First-principles data

r²SCAN predicts that tetragonal ScPd2Au (P4/mmm) has a cell volume per atom of 16.2 A^3/atom.
GGA-PBEsol gives rhombohedral SrCdO2 (R-3m) a cell volume per atom of 14.6 A^3/atom.
r²SCAN gives hexagonal HfAlB4 (P6/mmm) (superlattice with a 2 + 2 repeat) a cell volume per atom of 9.2 A^3/atom.
B3LYP gives monoclinic Au2ZnSiS2Te2 (C2) a cell volume per atom of 28.6 A^3/atom.
HSE06+D3(BJ) predicts that rhombohedral Zn3InAlS6 (R3m) has a cell volume per atom of 19.7 A^3/atom.
r2SCAN+D4 predicts that hexagonal mercury oxide (+2.4% uniaxial strain parallel to [0001]) has a cell volume per atom of 16.5 A^3/atom. Measurements on unstrained HgO (Imm2) find a volume of 16.13 Å³/atom (diffraction).
GGA-PBEsol gives tetragonal RhPd2Sn (P4/mmm) a cell volume per atom of 15.4 A^3/atom.
r²SCAN gives tetragonal BaNi2Sn2O7 (I4/mmm) (remark: not the ground state) a cell volume per atom of 12.2 A^3/atom.